Simulation summary

| crystal | symmetry | case | theory | remark | result | lab value |
|---|---|---|---|---|---|---|
| tetragonal AgAu5P | P4/mmm, no. 123 | - | PET-OMat-S (machine-learned potential) | - | elastic modulus C44 15.23 GPa; ν_H 0.432; v_L (polycrystal) 3.007 km/s; S-wave velocity of the polycrystalline material 1.040 km/s; Debye temperature from elastic constants 133.8 K | - |
| monoclinic C5H5Br3GaN | P21/c, no. 14 | - | DD-RSH-CAM | - | calculated bandgap 6.66 eV | - |
| rhombohedral Mo5Ta2 | R-3m, no. 166 | - | mBEEF | doubtful: it includes the strain energy of another functional's geometry | E_f -0.14 eV/atom | - |
| ScAl5B2N8 | P3m1 | - | HSE06 | - | calculated lowest direct band-gap energy E_dir 3.450 eV; hole effective mass (harmonic mean over directions) 1.144 m_0 | - |
| monoclinic HfBaAsPO8 | Cm, no. 8 | (100) in-plane biaxial strain of +2.4% | B3LYP | - | calculated bandgap 6.55 eV | - |
| cubic Mn3Ge | Pm-3m, no. 221 | applied [001]–[110] shear of +4.5% | mBEEF | - | density of electronic states g(E) within roughly 0.2 eV on either side of the Fermi level 0.815 states/eV per atom; average Fermi velocity 1.600 10⁵ m/s; spin polarisation near the Fermi level -75.33 %; highest spin magnetic moment among all atomic sites 2.410 Bohr magnetons | Mn3Ge (P63/mmc): ordered moment = 2.5 μB (for Mn, roughly, at 100 K, by neutron diffraction, on a powder) |
| monoclinic ordered RuGe0.5Si0.5 | P21, no. 4 | (010) in-plane biaxial strain of +1.2% | GW (G₀W₀@PBE) | doubtful | calculated lowest direct band-gap energy E_dir 0.379 eV | unstrained RuGe0.5Si0.5 (alloy, P213): band gap = 0.2 eV (electrical transport) |
| anhydrous magnesium chloride | - | two-dimensional (2D) nanosheet, in-plane ε_xx = ε_yy = -0.5% | HSE12s | - | electron affinity χ 1.68 eV | - |
| orthorhombic GaPt3Y4 | Pmm2, no. 25 | (001) in-plane biaxial strain of +1% | LDA | - | calculated bandgap 0.00 eV | - |
| orthorhombic NiPt5Fe6 | Immm, no. 71 | - | r2SCAN | - | total magnetic moment per atom 1.79 μ_B/atom | - |
| rock-salt NaCl | Fm-3m | - | PBEsol | without LO-TO splitting | highest optical phonon frequency at Γ 167 cm⁻¹ | NaCl (Fm-3m): highest zone-centre phonon = 164 cm⁻¹ (film, far-infrared transmission) |
| Au2ZnSiSe4 | Pmn21 | -3% uniaxial strain along [001] | PBEsol | - | average volume per atom 22.9 A^3/atom | - |
| C7H5N3O6 | P-1 | - | HSE06+D3 | - | unit-cell parameter a 7.711 Å; b-axis lattice constant 8.281 Å; cell parameter along the c axis 8.647 Å; density 1.717 g cm⁻³; average nearest-neighbour interatomic distance 1.200 Å | - |
| tetragonal Fe5Ta4Ti | P4/mmm, no. 123 | - | PET-OMat-S (machine-learned potential) | without LO-TO splitting | highest optical phonon frequency at Γ 285 cm⁻¹ | - |
| orthorhombic W7Ta | Immm, no. 71 | - | r2SCAN | - | density of electronic states g(E) within roughly 0.2 eV on either side of the Fermi level 0.334 states/eV per atom; Voigt–Reuss–Hill shear modulus 150.3 GPa; E_Hill 387.4 GPa; ν_H 0.288; v_L (polycrystal) 5.172 km/s; S-wave velocity of the polycrystalline material 2.820 km/s | - |
| hexagonal FePd3 | P63/mmc, no. 194 | - | PBEsol | - | average volume per atom 14.1 A^3/atom | - |